Compound; Space group; Case; observed; Functional; Remark; Result
rhombohedral KLuTe2; R-3m; -; -; PET-OMAD-S+D3(BJ) (machine-learned potential); -; bulk modulus 36 GPa
rhombohedral B2Al5As4Sb3; R3m; -; -; r2SCAN+D4; -; computed band gap 0.00 eV
trigonal BaRh2O6; P-31m; fixed CaRh2O6 cell; -; HSE06; -; lowest optical phonon at the zone centre (negative if imaginary) 73.47 cm⁻¹
rhombohedral RbO3Cl; R3m; -; volume 17.51 Å³/atom (diffraction); HSE06; doubtful: it relaxed to a cell whose proportions differ from the given one's by over 8%; volume 18.6 Å³ per atom
tetragonal uranium nitride bromide; P4/nmm; -; volume 20.61 Å³/atom (diffraction); PBEsol; -; volume 20.4 Å³ per atom
NbSi2; Cmcm; -; -; rSCAN; -; density of states within about 0.2 eV of the Fermi level 0.376 states/eV per atom
rhombohedral GaInSSe; R3m; -; -; optB88-vdW; -; formation energy -0.54 eV per atom
cubic TiAgCu4; F-43m; -; -; EAM (force field); -; bulk modulus 114 GPa
monoclinic La4TeSe3At4; Cm; -; -; LDA; -; computed band gap 1.91 eV
tetragonal AgAl5; P4/mmm; -; -; r²SCAN; -; "resistivity from phonons at 300 K (in the basal plane) 3.846 μΩ cm; resistivity from phonons at 300 K (along c) 8.800 μΩ cm; electron-phonon coupling constant λ 0.418; electrons' mean free path at 300 K 15.62 nm"
FeCo2Al4; I4/mmm; -; -; optB88-vdW; -; magnetic moment 0.02 μB per atom
cubic CaAgSb; F-43m; -; -; B1WC; -; computed band gap 0.72 eV
rhombohedral ScV3O6; R3; -; -; SOGGA; -; magnetic moment 0.60 μB per atom
Ag2BiAsO6; C2; -; -; r²SCAN; -; "density 7.200 g/cm³; mean distance to the nearest neighbour 1.974 Å; lattice constant a 5.380 Å; lattice constant b 9.153 Å; lattice constant c 6.173 Å; β of the conventional cell 115.3 °"
orthorhombic ScGaAlN3; Imm2; (001) biaxial strain, ε = -1%; -; LDA; -; computed band gap 1.40 eV
hexagonal YZrCu2In2; P-6m2; -; -; r2SCAN+SOC; -; formation energy -0.39 eV per atom
tetragonal LuSeF; P4/nmm; -; -; r²SCAN; -; static dielectric constant 17.8
orthorhombic carbon dioxide; Pnma; pressurized to 3 GPa; -; TASK; -; computed smallest direct gap 8.931 eV
tetragonal germanium dioxide; -; (110) biaxial strain, ε = -0.75%; unstrained GeO2 (P42/mnm): volume 9.21 Å³/atom (diffraction); PBEsol; -; volume 9.3 Å³ per atom
monoclinic LiGeTaO5; C2/c; -; volume 12.59 Å³/atom (diffraction); r²SCAN; -; volume 12.0 Å³ per atom
orthorhombic Pb2Sn2Se2TeS; Pmm2; -; -; PET-OMat-S (machine-learned potential); -; volume 29.8 Å³ per atom
tetragonal WV2Cr; P4mm; -; -; r²SCAN; -; "lattice constant a 2.986 Å; lattice constant c 6.002 Å; density 10.48 g/cm³; mean distance to the nearest neighbour 2.569 Å; mean distance from V to its 8 nearest neighbours 2.592 Å"
In4O5Te; C2/m; -; -; HSE06; -; density of states within about 0.2 eV of the Fermi level 0.078 states/eV per atom
InGaAl4N3P3; Cm; -1.5% uniaxial strain along [100]; -; SevenNet-l3i5 (machine-learned potential); -; volume 15.8 Å³ per atom